stibnite antimony trisulfide, As_S (3-fold site), sublattice concentration 1/24
functional: r²SCAN+D3(BJ)
theoretical widest gap in the density of states around EF: 1.263 eV
theoretical highest occupied to lowest unoccupied eigenvalue gap: 0.000 eV
experiment: undoped Sb2S3 (orthorhombic stibnite, Pnma): band gap 1.7 eV (single crystal, optical absorption)

CsCl-type potassium fluoride
functional: ωB97X
theoretical widest gap in the density of states around EF: 14.00 eV
theoretical highest occupied to lowest unoccupied eigenvalue gap: 14.00 eV
experiment: KF (Fm-3m): band gap 11.0 eV

β-zinc diphosphide, Cl_P (site 3 of 4), sublattice concentration 1/16
functional: revPBE0
theoretical widest gap in the density of states around EF: 2.333 eV
theoretical highest occupied to lowest unoccupied eigenvalue gap: 2.333 eV
experiment: undoped ZnP2 (beta, monoclinic, P21/c): band gap 1.6 eV (exciton optical spectroscopy)

Se5TeZn6 (space group P3m1, No. 156)
functional: DD-RSH-CAM
theoretical widest gap in the density of states around EF: 1.764 eV
theoretical highest occupied to lowest unoccupied eigenvalue gap: 1.764 eV